KAlO2 (Fd-3m) by r2SCAN => density 2.56 g/cm³, energy above competing phases 79 meV/atom, cohesive energy 5.26 eV/atom
HTT CuLa₂O₄ by HSE06 => calculated least direct gap 3.16 eV, density 7.16 g/cm³; vs experiment: CuLa2O4 (Cmce): density 7.03 g/cm³ (single crystal, annealed in N2)
orthorhombic Br₆CuMnRb₂ (Pbam, No. 55) by r2SCAN+rVV10 => net magnetic moment 0.40 μB/atom
orthorhombic F₃LiMn₂O₂ (Cmcm, No. 63) by r2SCAN+U => density 3.65 g/cm³, energy above competing phases 36 meV/atom
Rb3LaCl6 (Fm-3m) by r2SCAN => calculated band gap 5.27 eV
hexagonal Cl₃MnRb by r2SCAN+rVV10 => net magnetic moment 0.00 μB/atom
monoclinic BMnO₃ (P2₁/c, No. 14) by r2SCAN+U => volume 9.1 Å³/atom
witherite (BaCO3) (Pnma) by r2SCAN => density 4.30 g/cm³, cohesive energy 6.09 eV/atom; vs experiment: density 4.3 g/cm³ (288 K)
orthorhombic K₂NaO₄V (Ccc2, No. 37) by r2SCAN => net magnetic moment 0.00 μB/atom
MnFeGaGe2 (P3m1) by r2SCAN => shear modulus 42 GPa, Young's modulus 109 GPa
monoclinic CoO₆Sr₂W by r2SCAN+U => volume 12.5 Å³/atom; vs experiment: volume 12.39 Å³/atom (diffraction)
orthorhombic BrClCr (Pmn2₁, No. 31) by r2SCAN+rVV10 => lead of parallel spins over the best other order -2 meV per magnetic atom
triclinic H₃IO₂ (P-1, No. 2) by r2SCAN+D4 (remark: without LO-TO splitting) => highest zone-center phonon frequency 3697 cm-1
cubic Cs₂I₆SnSr (Fm-3m, No. 225) by r2SCAN+rVV10 => formation energy -1.43 eV/atom
monoclinic CoNi₄O₈ (C2/m, No. 12) by r2SCAN+U (remark: the magnetic order is undecided) => net magnetic moment 0.08 μB/atom
Ba2Ni3 (P-3m1) by PBE => formation energy -0.07 eV/atom
orthorhombic Li₄O₄Ti (Cmcm, No. 63) by PBE => volume 10.2 Å³/atom
orthorhombic GeLi₂O₃ (Pnma, No. 62) by r2SCAN => volume 10.7 Å³/atom; vs experiment: GeLi2O3 (Cmc21): volume 10.66 Å³/atom (diffraction)
rhombohedral Ag₃O₄V (R3m, No. 160) by r2SCAN+rVV10 => net magnetic moment 0.00 μB/atom
KTlCl2 (P4/mmm) by r2SCAN => density 4.04 g/cm³, energy above competing phases 2 meV/atom, cohesive energy 3.09 eV/atom
orthorhombic Ba₅NiSn₂ (Fmmm, No. 69) by r2SCAN => volume 40.5 Å³/atom
monoclinic SiAs (C2/m) by r2SCAN+rVV10 => exfoliation energy 16.3 meV/Å²
tetragonal Fe₇N₂Sn (P4/mmm, No. 123) by PBE => net magnetic moment 0.00 μB/atom
orthorhombic CuRbSe₃Zr (Cmcm, No. 63) by r2SCAN+rVV10 => net magnetic moment 0.00 μB/atom
Cr3PtN (P-4m2), double counting: fixed, kelvin: 600 by PBEsol+DMFT at 600 K with a fixed double counting, paramagnetic => paramagnet's gap by DMFT 0.0 eV, paramagnet's largest lasting local moment along one axis by DMFT 2.4 μB, largest instantaneous local moment along one axis by DMFT 3.01 μB
Y2ScB4N (R-3m) by r2SCAN => formation energy -1.01 eV/atom
Ca4OF6 (P63mc) by r2SCAN+rVV10 => net magnetic moment 0.00 μB/atom
rhombohedral BiLuO₃ (R3c, No. 161) by r2SCAN+rVV10 => volume 14.9 Å³/atom
cubic In₇IrO₈Si (F-43m, No. 216) by PBE => volume 15.8 Å³/atom
trigonal Br₆MgNiRb₂ (P-3m1, No. 164) by r2SCAN+rVV10 => density 4.24 g/cm³, energy above competing phases 19 meV/atom, cohesive energy 3.25 eV/atom
Sr2C3ON4(CO3) (P1) by r2SCAN+rVV10 => volume 12.0 Å³/atom
tetragonal NbO₄V (I4₁/a, No. 88) by r2SCAN+rVV10 => net magnetic moment 0.33 μB/atom